Simulation summary

PrCoSn2 (space group P21/m), (101) surface by r²SCAN (remark: on (101), N next to Pr, H to Pr and Sn) → barrier to splitting gaseous NH3 in r2SCAN 0.23 eV, barrier to splitting adsorbed NH3 in r2SCAN 1.12 eV, transition-state energy for splitting NH3 in r2SCAN 0.23 eV
CsRbSc6Hf4N12 (space group P2/m), (001) surface by r²SCAN → work function 1.58 eV
Cd (space group R-3m) by r2SCAN+rVV10 → net magnetic moment 0.00 μB/atom
rock salt zinc oxide (space group Fm-3m), Li on the Zn site by derived from HSE06, and from the study of a defect (r2SCAN, against HSE06's band edges, with one trapped carrier's self-interaction removed) → distance of the dopant's acceptor level from the nearer band edge 0.16 eV
Hf3Zr4TaC4N4 (space group I4/mmm), pH: 7 by a Pourbaix diagram (r2SCAN, with tabulated energies of ions and oxides) → driving force to decompose in water at pH 7 and 0 V 1.84 eV per atom, share of its atoms other than O and H that dissolve or leave as gas at pH 7 and 0 V 50 %, volume of the solids with oxygen that it turns into at pH 7 and 0 V, over its own 1.5
thortveitite-type magnesium pyroarsenate by r2SCAN+rVV10 → net magnetic moment 0.00 μB/atom
KCu2PaSe4 (space group C2/m) by r²SCAN → shear modulus 15 GPa, Young's modulus 38 GPa
Gd7TaV7O29(BO3) (space group Cm), (20-1) facet by r²SCAN (remark: may be polar) → surface energy 0.66 J/m2
IrSi (space group P213) by r²SCAN → formation energy -0.60 eV/atom; vs experimental value: IrSi (Pnma): formation enthalpy = -128.8 kJ/mol (powder, high-temperature direct synthesis calorimetry)
In4Ga3O9(AsO4) (space group R-3), (0001) facet by r2SCAN+rVV10 → semilocal ionisation energy 9.49 eV, semilocal electron affinity 8.11 eV
BaSrIrTaO6 (space group F-43m) by r²SCAN → volume 13.1 Å³/atom
Ge24PN31 (space group R3m) by r2SCANh → net magnetic moment 0.00 μB/atom